First-principles data

[r2SCAN meta-GGA] K4SSe [#166]: length of lattice vector a = 5.335 Å, lattice parameter c = 26.13 Å, calculated density = 2.068 g/cm3, average nearest-neighbour interatomic distance = 3.231 Å, mean K–neighbor distance (4 nearest neighbors) = 3.267 Å
[r2SCAN meta-GGA] PbSiGe6 [#82], +2% (001) biaxial strain: length of lattice vector a = 5.913 Å, lattice parameter c = 11.41 Å, calculated density = 5.586 g/cm3, average nearest-neighbour interatomic distance = 2.496 Å, minimum first-shell distance around Pb = 2.695 Å, maximum distance from Pb to its first-shell neighbors = 2.695 Å
[r2SCAN meta-GGA] Ta2Se3 [P21/m], -1% biaxial strain in the (010) plane: length of lattice vector a = 6.547 Å, lattice constant b = 3.450 Å, lattice parameter c = 9.177 Å, calculated density = 9.907 g/cm3, average nearest-neighbour interatomic distance = 2.568 Å, minimum first-shell distance around Se = 2.507 Å [observed: Ta2Se3 (P21/m): a = 6.495, b = 3.408, c = 9.206 Å (cell quoted from ICSD 42982, on the paper's own axes); unstrained Ta2Se3 (Mo2S3 type, P21/m): density 10.04 g/cm³ (X-ray density, X-ray diffraction)]
[r2SCAN meta-GGA] Sn2Ge3S2Se3 [#160]: length of lattice vector a = 3.951 Å, calculated density = 5.109 g/cm3, average nearest-neighbour interatomic distance = 2.660 Å, minimum first-shell distance around Sn = 2.683 Å
[DFT (PBEsol)] VNb4TaC3 [#156]: length of lattice vector a = 3.077 Å, lattice parameter c = 14.58 Å, calculated density = 8.883 g/cm3, average nearest-neighbour interatomic distance = 2.147 Å
[r2SCAN meta-GGA] Sn4Rh4CaSr [#65]: length of lattice vector a = 6.235 Å, lattice constant b = 11.41 Å, lattice parameter c = 6.232 Å, calculated density = 7.596 g/cm3, average nearest-neighbour interatomic distance = 2.763 Å, minimum first-shell distance around Sn = 2.591 Å
[r2SCAN meta-GGA] silicon(IV) oxide [#9], +0.8% (010) biaxial strain: length of lattice vector a = 5.094 Å, lattice constant b = 8.620 Å, lattice parameter c = 8.348 Å, calculated density = 2.179 g/cm3, average nearest-neighbour interatomic distance = 1.608 Å, minimum first-shell distance around Si = 1.605 Å [observed: SiO2 (Cc): a = 18.54, b = 4.99, c = 23.83 Å (X-ray diffraction, on the paper's own axes); unstrained SiO2 (tridymite, Cc): density 2.3 g/cm³]
[HSE06+D3] Sr2TeI2 [P-3m1], +2% biaxial strain in the (0001) plane: length of lattice vector a = 4.852 Å, lattice parameter c = 10.79 Å, calculated density = 4.202 g/cm3, average nearest-neighbour interatomic distance = 3.311 Å, minimum first-shell distance around Sr = 3.294 Å, maximum distance from Sr to its first-shell neighbors = 3.380 Å
[HSE06 hybrid DFT] cristobalite-type aluminum orthophosphate [#82], -1% (001) biaxial strain: length of lattice vector a = 5.037 Å, lattice parameter c = 7.440 Å, calculated density = 2.146 g/cm3, average nearest-neighbour interatomic distance = 1.555 Å, minimum first-shell distance around P = 1.519 Å, maximum distance from P to its first-shell neighbors = 1.519 Å [observed: unstrained AlPO4 (berlinite, P3121): density 2.64 g/cm³ (natural crystal)]
[r2SCAN meta-GGA] Sc3La2P4As [#44], +1.6% (010) biaxial strain: length of lattice vector a = 4.063 Å, lattice constant b = 5.699 Å, lattice parameter c = 20.32 Å, calculated density = 4.317 g/cm3, average nearest-neighbour interatomic distance = 2.802 Å, minimum first-shell distance around As = 2.752 Å
[r2SCAN+D3(BJ)] downeyite (selenious anhydride), -3% (001) biaxial strain: length of lattice vector a = 8.079 Å, lattice parameter c = 5.089 Å, calculated density = 4.438 g/cm3, average nearest-neighbour interatomic distance = 1.688 Å, minimum first-shell distance around Se = 1.631 Å, maximum distance from Se to its first-shell neighbors = 1.804 Å [observed: unstrained SeO2 (selenolite, P42/mbc): a = 8.35, c = 5.08 Å (299 K, X-ray diffraction), density 4.162 g/cm³]
[r2SCAN meta-GGA] hcp Ru [P63/mmc], -1.5% uniaxial strain along [11-20]: length of lattice vector a = 2.699 Å, lattice parameter c = 4.282 Å, calculated density = 12.55 g/cm3, average nearest-neighbour interatomic distance = 2.641 Å, minimum first-shell distance around Ru = 2.641 Å, maximum distance from Ru to its first-shell neighbors = 2.699 Å [observed: unstrained Ru (P63/mmc): density 12.2 g/cm³ (at STP); unstrained Ru (hexagonal, P63/mmc): a = 2.71, c = 4.28 Å]
[r2SCAN meta-GGA] rock salt calcia [#225]: length of lattice vector a = 4.795 Å, calculated density = 3.379 g/cm3, average nearest-neighbour interatomic distance = 2.397 Å, minimum first-shell distance around O = 2.397 Å, maximum distance from O to its first-shell neighbors = 2.397 Å [observed: a = 4.799 Å (lime, cubic), density 3.4 g/cm³ (lime, cubic)]
[DFT (PBEsol)] Co2FeSb [#139]: length of lattice vector a = 3.892 Å, lattice parameter c = 6.674 Å, calculated density = 9.705 g/cm3, average nearest-neighbour interatomic distance = 2.563 Å, minimum first-shell distance around Fe = 2.563 Å, maximum distance from Fe to its first-shell neighbors = 2.752 Å
[HSE06 hybrid DFT] Zn3CdSe2Te2 [#160], [11-20] axis strained uniaxially by +2.25%: length of lattice vector a = 4.250 Å, lattice parameter c = 41.94 Å, calculated density = 5.399 g/cm3, average nearest-neighbour interatomic distance = 2.563 Å, minimum first-shell distance around Te = 2.633 Å, maximum distance from Te to its first-shell neighbors = 2.761 Å
[HSE06 hybrid DFT] In3Na3SeS5 [#157], 1 GPa: length of lattice vector a = 6.590 Å, lattice parameter c = 6.783 Å, calculated density = 4.249 g/cm3, average nearest-neighbour interatomic distance = 2.685 Å, minimum first-shell distance around Na = 2.851 Å, maximum distance from Na to its first-shell neighbors = 2.938 Å